formula; symmetry; case; experimental value; method; remark; calculated band gap [eV]
LiGe2P3; Cc, No. 9; -; -; HSE06; -; 1.22
ZrBi2Cu2O4Se2; I4/mmm, No. 139; -; -; r²SCAN+rVV10; -; 0.62
Zr2GeSb3; P-4m2, No. 115; -; -; N12-SX; -; 0.00
BiSr2SbO6; C2/m, No. 12; -; -; LAK; -; 2.88
Ba3SiAlSn2; Imm2; -; -; HISS+SOC; -; 0.00
BaSr3Zr4O12; P-42m; -; -; MN15-L; -; 4.29
MnZnF4; P-1; -; -; r²SCAN+rVV10; not the ground state; 1.78
Al5P2AsSb2; Imm2, No. 44; P = 6 GPa; -; HSE06; -; 1.42
TaTi2C; P63/mmc, No. 194; P = 20 GPa; -; HSE03; -; 0.00
Al3B3N3SbP2; P31m, No. 157; -0.75% equibiaxial strain in (0001); -; HSE06; -; 1.36
C19H14F6N2; P-1; at 1.5 GPa; -; DD-RSH-CAM; -; 4.32
NiUC2; P4/nmm, No. 129; -; -; PBEsol+SOC; -; 0.00
ZnCd2SSe2; Cmc21, No. 36; -; -; evGW0@r²SCAN; -; 2.16
gamma-GaSe; R3m, No. 160; ε_[11-20] = +1%, uniaxial; unstrained GaSe (R3m): band gap = 2.1 eV (Photoluminescence); r²SCANh; -; 1.87
NpOs2Si2; I4/mmm; -; -; HSE06; -; 0.00
AlGaB2P4; P3m1, No. 156; -; -; HSE06; -; 1.04
Tl4Se5Te; I4/m, No. 87; -; -; MS1; -; 0.00
NbSc2B6; P6/mmm, No. 191; -; -; PBEsol+DMFT; -; 0.00
Ti2PBi; P63/mmc, No. 194; -; -; HSE06; -; 0.00
CoYKCl6; P312, No. 149; -; -; PBEsol; -; 0.00
Mg7CdS6Se2; P3m1, No. 156; -; -; r²SCANh; -; 3.53
Zn4Ir4MgLi3; Cm, No. 8; -; -; PBEsol; -; 0.00
Nb6Cr5Ni; Immm; -2.4% uniaxial strain along [001]; -; PBEsol; -; 0.00
C7H8O2Te; P-1, No. 2; P = 4 GPa; -; rVV10; -; 1.42
C6H9BF3NO; P21/c, No. 14; -; -; r²SCAN+D3(BJ); -; 4.12
BiAuCs2; Cmcm, No. 63; +1.5% equibiaxial strain in (100); -; M11; -; 4.92
Na3PO4; I-42m, No. 121; -; -; HSE06; -; 5.75
SmMn2Sn2; I4/mmm; on the lattice of SmMn2Ge2; -; HISS; -; 0.00
Sc2MnMoO6; R3; -; -; HSE06; doubtful: the run may have ended in a false, metastable or unconverged electronic or spin state; 0.00
NiZrSi2; Cmcm, No. 63; -; -; HSE06; -; 0.00
Sn2Cu2AgAu2; C2/m, No. 12; in the Au2AgCu2Ga2 lattice; -; HSE06; -; 0.00
AuAg2Sb4; C2/m, No. 12; -; -; HSE06; -; 0.00